DFT results

Compound, Symmetry, System, Functional, Remark, Vacuum work function [eV], lab value
orthorhombic SnTi3 (001), -, 7.0 Å film, GGA-PBEsol, -, 4.30, -
monoclinic NbAsP (100), "C2/m, no. 12", 11.9 Å film, r²SCAN, -, 3.75, -
cubic AlNiReLu (110), "F-43m, no. 216", 4.4 Å film, GGA-PBE, -, 3.05, -
tetragonal Co2CaP2 (100), "I4/mmm, no. 139", 7.7 Å film, revPBE, -, 3.69, -
L12 AuAg3, Pm-3m, "(111) surface, 4.8 Å film", GGA-PBE, -, 4.83, -
TiNbGe2, Cmmm, "(010) surface, 9.4 Å film", GGA-PBE, -, 3.75, -
rhombohedral HfSnGe2 (11-20), "R3m, no. 160", 6.5 Å film, LDA, "doubtful: the cells may differ in a second way, such as a distortion that only some of them made, so their differences needn't come from the stated change", 4.50, -
monoclinic VNbAs4 (010), "Cm, no. 8", 10.1 Å film, WC, -, 4.44, -
CuAs2, Pnnm, "(100) surface, 4.7 Å film", PW91, -, 4.64, -
CsRb3, Fm-3m, "(110) surface, 4.0 Å film", revPBE, -, 1.92, -
CoCuAl, F-43m, "(110) surface, 9.7 Å film", LDA, doubtful, 4.84, -
hexagonal GaSe (gallium(II) selenide), "P6_3/mmc, no. 194", "(10-10)-oriented surface, 6.5 Å film", GGA-PBE, -, 4.78, GaSe (P-6m2): work function 5.2 eV (ultraviolet photoemission in ultrahigh vacuum)